First-principles data

Q: What does r²SCAN give for orthorhombic Al₃AsSb₂ (No. 44) (pressure: 6 GPa) (remark: without LO-TO splitting)?
A: The ω_max(Γ) is 386 1/cm.

Task: estimate the r²SCAN result for AlB2-type chromium diboride (+0.75% [11̄00]/[112̄0] shear strain).
Answer: lowest ω_opt(Γ) (< 0 if imaginary) 421.8 1/cm

Q: What does HISS give for La2AgC (R-3m) (on the lattice of Y2AgC)?
A: The electronic density of states near the Fermi level (within about 0.2 eV) is 0.595 states/eV per atom and the ⟨v_F⟩ is 3.606 10⁵ m/s.

Task: estimate the LDA result for tetragonal Sc₂ZnIn (No. 123).
Answer: lowest ω_opt(Γ) (< 0 if imaginary) 119.4 1/cm

Task: estimate the EAM (force field) result for tetragonal ZrTiAg (No. 123).
Answer: elastic constant C44 56.80 GPa, Poisson's ratio ν_H in the Hill approximation 0.371, aggregate compressional wave velocity V_P 4.553 km s⁻¹, polycrystalline transverse sound velocity 2.062 km s⁻¹ and θ_D^el 256.8 K

Task: estimate the r2SCAN+D3(BJ) result for 1T-hafnium(IV) selenide (-0.75% equibiaxial strain in (0001)).
Answer: lattice strain Δd/d_0 of the (0001) planes 0.325 %

Q: What does HISS+SOC give for tetragonal HgSnS₂ (No. 123)?
A: The computed VBM–CBM gap is 0.0 eV.

Task: estimate the GAM result for cubic Mg₆NPSb₂ (No. 225) (same cell size and shape as Mg₆NPBi₂) (remark: doubtful: the gap is so narrow that the bands may be crossed or inverted).
Answer: computed VBM–CBM gap 0.1 eV

Task: estimate the r²SCAN result for rhombohedral AgAl₄ (No. 166) (uniaxial ε_[112̄0] = +2%, ε_⊥ = 0).
Answer: electronic density of states near the Fermi level (within about 0.2 eV) 0.298 states/eV per atom, E(ε) − E(0) 3.216 meV/atom and tension-positive uniaxial stress 3.068 GPa

Q: What does GGA-PBEsol give for orthorhombic SnGeSi₆ (No. 25) (pressure: 4 GPa)?
A: The lowest ω_opt(Γ) (< 0 if imaginary) is 62.50 1/cm.

Task: estimate the r²SCAN result for orthorhombic SrB₂Se₄ (No. 66) (remark: doubtful).
Answer: hole conductivity effective mass (directional harmonic mean) 0.589 mₑ

Task: estimate the MS-B86bl result for tetragonal HfTaIr₄Zn₂ (No. 123).
Answer: atomic volume 15 A^3/atom

Q: What does r²SCAN give for rhombohedral YCoH₆ (No. 166)?
A: The computed minimum direct energy gap is 2.342 eV.

Task: estimate the v2-sregTM result for tetragonal VAu (No. 129) (same cell size and shape as TiAu).
Answer: electronic density of states near the Fermi level (within about 0.2 eV) 0.766 states/eV per atom, ⟨v_F⟩ 3.216 10⁵ m/s, spin polarisation near the Fermi level 17.63 % and highest spin magnetic moment among all atomic sites 0.765 Bohr magnetons

Experiment gives TiNiGe (NiTiSi type, Pnma) a density of 7.11 g/cm³ (293 K, X-ray density, X-ray diffraction).
Task: estimate the r²SCAN result for tetragonal TiNiGe (No. 129).
Answer: theoretical density 7.123 g/cm^3, avg. NN distance r_NN 2.488 angstrom, lattice parameter a 3.664 angstrom, lattice parameter c 6.222 angstrom and ⟨d_NN⟩ (Ti site, 9-fold coordination) 2.670 angstrom

Q: What does GGA-PBEsol give for NaSr2Nb3O10 (P4/mmm) (remark: doubtful)?
A: The hole conductivity effective mass (directional harmonic mean) is 1.979 mₑ.

Task: estimate the GGA-PBEsol result for rhombohedral LiSnAs (No. 166) (-2% equibiaxial strain in (101̄0)).
Answer: lowest ω_opt(Γ) (< 0 if imaginary) 65.15 1/cm

Q: What does HSE06 give for chalcopyrite ZnGeSb2 (I-42d)?
A: The lowest ω_opt(Γ) (< 0 if imaginary) is 54.82 1/cm.

Q: What does GGA-PBEsol give for rhombohedral MgZn₄S₃Se₂ (No. 160) (ε_[11̄00] = +3.6%, uniaxial)?
A: The lowest ω_opt(Γ) (< 0 if imaginary) is 37.60 1/cm, the mean clamped-ion dielectric constant is 6.146 and the isotropically averaged refractive index n(λ → ∞) is 2.479.

Task: estimate the BEEF-vdW result for rhombohedral Mg₄Zn₂In (No. 166) (same cell size and shape as Mg₄Au₂In).
Answer: electronic density of states near the Fermi level (within about 0.2 eV) 0.395 states/eV per atom

Task: estimate the PET-MAD-S 1.6 (machine-learned potential) result for TiVAl2 (I4/mmm).
Answer: elastic constant C44 109.1 GPa and Poisson's ratio ν_H in the Hill approximation 0.293

Task: estimate the GGA-PBEsol result for tetragonal Y₂GeMoO₈ (No. 82).
Answer: mean clamped-ion dielectric constant 4.830, isotropically averaged refractive index n(λ → ∞) 2.198 and birefringence n_∥ − n_⊥ relative to the optic axis -0.088

Task: estimate the r2SCAN+rVV10+SOC result for Ga4Al2AsSb5 (P3m1).
Answer: atomic volume 28 A^3/atom

Q: What does MS-B86bl give for tetragonal Ca₃Zn₂Ga (No. 123) (+1% equibiaxial strain in (100))?
A: The atomic volume is 26 A^3/atom.

Q: What does HSEsol give for cubic Rb₂NaScCl₆ (No. 225)?
A: The strong-absorption onset (α = 10 μm⁻¹) is 5.799 eV, the 589 nm reflectivity is 6.583 %, the index of refraction at 589 nm is 1.690, the imaginary refractive index (589 nm) is 0.000, the index of refraction at 193 nm is 1.619 and the imaginary refractive index (193 nm) is 0.679.

Q: What does MS-B86bl give for hexagonal PtAl₃ (No. 194)?
A: The formation energy per atom is -0.6 eV per atom.

Q: What does r²SCAN give for orthorhombic Cs₅ClI₄ (No. 71)?
A: The atomic volume is 56 A^3/atom.

Task: estimate the RPA@r2SCAN result for trigonal TiMo₂SiC₄ (No. 156).
Answer: formation energy per atom 0.2 eV per atom

Q: What does HLE17 give for orthorhombic MgZnSe₂ (No. 51)?
A: The effective mass of electrons is 0.17 mₑ.

As measured, Bi2S3 (Pnma) has a volume of 25.11 Å³/atom (diffraction).
Task: estimate the r2SCAN+D4 result for Bi2S3 (R-3c).
Answer: atomic volume 27 A^3/atom

Task: estimate the LDA result for monoclinic CdZnSi₂Sb₂P₂ (No. 5).
Answer: hole conductivity effective mass (directional harmonic mean) 0.168 mₑ and enthalpy of mixing ΔH_mix from the I4̄ end members CdZnSi₂P₄ and CdZnSi₂Sb₄ 61.95 meV/atom

Q: What does BLYP give for TaRhNi4 (F-43m) (+1.5% biaxial strain in the (001) plane)?
A: The electronic density of states near the Fermi level (within about 0.2 eV) is 1.250 states/eV per atom, the E(ε) − E(0) is 5.550 meV/atom and the mean in-plane stress σ_∥ (positive = tensile) is 4.500 GPa.